DFT-PBEsol predicts that CrCoNi2B4 (#6) ((001) biaxial strain, ε = -1.5%) has a DOS near E_F (about ±0.2 eV) of 0.523 states/eV per atom, an elastic strain energy of 4.440 meV per atom and a mean in-plane normal stress in the tension-positive convention of -5.920 GPa. DFT-PBE predicts that Zr2NTe (#25) ((100) biaxial strain, ε = -1.5%) has a DOS near E_F (about ±0.2 eV) of 0.565 states/eV per atom, an elastic strain energy of 7.488 meV per atom and a mean in-plane normal stress in the tension-positive convention of -4.339 GPa. DFT-PBEsol gives Li3Al2 (R-3m) a DOS near E_F (about ±0.2 eV) of 0.195 states/eV per atom. DFT (LDA) gives TaMo3C4 (Pm-3m) (on the lattice of TaV3C4) (remark: doubtful) a DOS near E_F (about ±0.2 eV) of 0.499 states/eV per atom. MS2 gives CoPt (Pm-3m) a DOS near E_F (about ±0.2 eV) of 2.007 states/eV per atom, a mean Fermi speed of 1.956 10⁵ m/s, a spin polarisation near the Fermi level of -90.58 % and a maximum site-projected spin moment of 2.018 Bohr magnetons. As measured, CoPt (P4/mmm) has an ordered moment of 1.7 μB (for Co, on a powder). rev-vdW-DF2 predicts that SnNbS2Se2 (#156) has a DOS near E_F (about ±0.2 eV) of 0.557 states/eV per atom. LAK gives ThIrAl (#189) (at the lattice parameters of ThIrGa) a DOS near E_F (about ±0.2 eV) of 0.571 states/eV per atom. PBE+D3(BJ) predicts that MoReTe4 (#187) (under 4.5 GPa) has a DOS near E_F (about ±0.2 eV) of 0.555 states/eV per atom and a maximum site-projected spin moment of 0.000 Bohr magnetons.